Computed values

In4AlP5 (I-4, #82), P-site Te (next to 4 In), 1 in 15 by PBEsol => a-axis lattice constant 9.252 angstrom, cell length c 5.838 angstrom, doped-site bond distance d_avg, averaged over the 4 nearest neighbours 2.846 angstrom, ΔV_atom/V_atom 2.987 %
cubic calcium fluoride by PBEsol => a-axis lattice constant 5.427 angstrom, density 3.245 g cm⁻³, mean distance to the closest neighbouring atom 2.350 angstrom, F–neighbour distance averaged over the 4 closest atoms 2.350 angstrom; vs lab value: a = 5.46 Å (cubic), density = 3.2 g/cm³ (fluorite, colorless)
In2AlN3 (P3m1, #156), Al-site Cd, 1 in 4 by PBEsol => a-axis lattice constant 3.420 angstrom, cell length c 8.404 angstrom, doped-site bond distance d_avg, averaged over the 4 nearest neighbours 2.250 angstrom, ΔV_atom/V_atom 3.063 %
Ta2Nb3N5 (P-6m2, #187), N-site O (site 3 of 3), 6.67% O by PBE => a-axis lattice constant 2.957 angstrom, cell length c 14.47 angstrom, doped-site bond distance d_avg, averaged over the 6 nearest neighbours 2.261 angstrom, ΔV_atom/V_atom 0.142 %
Ga4ScAlN6 (Cm) by r²SCAN => a-axis lattice constant 11.78 angstrom, lattice parameter b 3.221 angstrom, cell length c 7.632 angstrom
PbHgS2 (R3m, #160), S-site As (3-fold site), 25% As by r²SCAN+rVV10 => a-axis lattice constant 4.026 angstrom, cell length c 23.10 angstrom, doped-site bond distance d_avg, averaged over the 3 nearest neighbours 2.664 angstrom, ΔV_atom/V_atom 0.711 %
SrAl2Si2 (P-3m1, #164) by PBEsol => a-axis lattice constant 4.178 angstrom, cell length c 7.327 angstrom, density 2.965 g cm⁻³, mean distance to the closest neighbouring atom 2.644 angstrom, smallest interatomic separation 2.521 angstrom; vs lab value: a = 4.183, c = 7.41 Å (single crystal, 90 K, single-crystal diffraction)
InAs (Imm2), under +3% of biaxial strain in the (110) plane by PBE => a-axis lattice constant 4.283 angstrom, lattice parameter b 4.496 angstrom, cell length c 6.359 angstrom
Nd2O2Te (neodymium oxytelluride) (I4/mmm, #139) by PBEsol => a-axis lattice constant 3.960 angstrom, cell length c 12.62 angstrom, density 7.523 g cm⁻³, mean distance to the closest neighbouring atom 2.522 angstrom, smallest interatomic separation 2.293 angstrom; vs lab value: a = 4.031, c = 12.771 Å (diffraction)
wurtzite AlAs (P63mc), P substituting for As, 1 in 24 by r²SCAN => a-axis lattice constant 3.999 angstrom, cell length c 6.578 angstrom, doped-site bond distance d_avg, averaged over the 4 nearest neighbours 2.394 angstrom, ΔV_atom/V_atom -0.452 %
Sn2SSe3 (P3m1) by PBE+D3(BJ) => a-axis lattice constant 3.798 angstrom, cell length c 11.91 angstrom
Cd4Se2STe (Pmm2) by r²SCAN => a-axis lattice constant 4.372 angstrom, lattice parameter b 8.761 angstrom, cell length c 6.145 angstrom
zinc-blende GaAs (F-43m) by r²SCAN => a-axis lattice constant 5.667 angstrom, density 5.279 g cm⁻³, mean distance to the closest neighbouring atom 2.454 angstrom, smallest interatomic separation 2.454 angstrom; vs lab value: a = 5.65 Å (unstrained), density = 5.316 g/cm³ (zincblende, 300 K)
CdAl2S4 (I41/amd), In substituting for Cd, 1 in 4 by LDA => a-axis lattice constant 7.244 angstrom, cell length c 10.06 angstrom, doped-site bond distance d_avg, averaged over the 4 nearest neighbours 2.475 angstrom, ΔV_atom/V_atom 0.733 %
tetragonal lanthanum dicarbide (I4/mmm, #139), C-site B, 1 in 16 by r²SCAN => a-axis lattice constant 3.962 angstrom, cell length c 6.617 angstrom, mean dopant–nearest-neighbour distance 1.400 angstrom, ΔV_atom/V_atom 1.296 %
AlSb (P3m1), Te substituting for Sb, under -0.75% of biaxial strain in the (0001) plane, 1 in 18 by PBEsol => a-axis lattice constant 4.317 angstrom, cell length c 7.113 angstrom, doped-site bond distance d_avg, averaged over the 4 nearest neighbours 2.734 angstrom, ΔV_atom/V_atom -0.556 %
Cu2O (Pn-3m), F substituting for O, 1 in 8 by PBEsol => a-axis lattice constant 4.262 angstrom, doped-site bond distance d_avg, averaged over the 4 nearest neighbours 1.987 angstrom, ΔV_atom/V_atom 2.736 %
In2Ga2Se3S (Fmm2, #42) by PBEsol => a-axis lattice constant 6.223 angstrom, lattice parameter b 11.05 angstrom, cell length c 11.16 angstrom, density 5.522 g cm⁻³, mean distance to the closest neighbouring atom 2.554 angstrom, S–neighbour distance averaged over the 2 closest atoms 2.299 angstrom
W2SSe3 (P3m1, #156) by PBE+D3(BJ) => a-axis lattice constant 3.249 angstrom, cell length c 12.62 angstrom
CoSi2 (cobalt disilicide), (110)-cut slab, about 8 Å thick by PBEsol => a-axis lattice constant 3.757 angstrom, lattice parameter b 5.313 angstrom, mean distance to the closest neighbouring atom 2.296 angstrom, thickness t measured between outermost atomic centres 5.729 angstrom
TiVGe4 (F222) by r²SCAN => a-axis lattice constant 4.933 angstrom, lattice parameter b 8.509 angstrom, cell length c 8.651 angstrom
ZrTiGeSi3 (C2, #5) by PBE => a-axis lattice constant 5.027 angstrom, lattice parameter b 8.598 angstrom, cell length c 5.086 angstrom, density 5.139 g cm⁻³, mean distance to the closest neighbouring atom 2.629 angstrom, ∠(a, c) of the conventional cell 119.5 deg
InGa3AlSb5 (Cm, #8) by PBE => a-axis lattice constant 7.725 angstrom, lattice parameter b 4.460 angstrom, cell length c 18.38 angstrom
YSc6N7 (C2/m, #12), N-site S (site 4 of 4), 7.14% S by r²SCAN => a-axis lattice constant 14.26 angstrom, lattice parameter b 3.269 angstrom, cell length c 7.994 angstrom, doped-site bond distance d_avg, averaged over the 6 nearest neighbours 2.460 angstrom, ΔV_atom/V_atom 3.372 %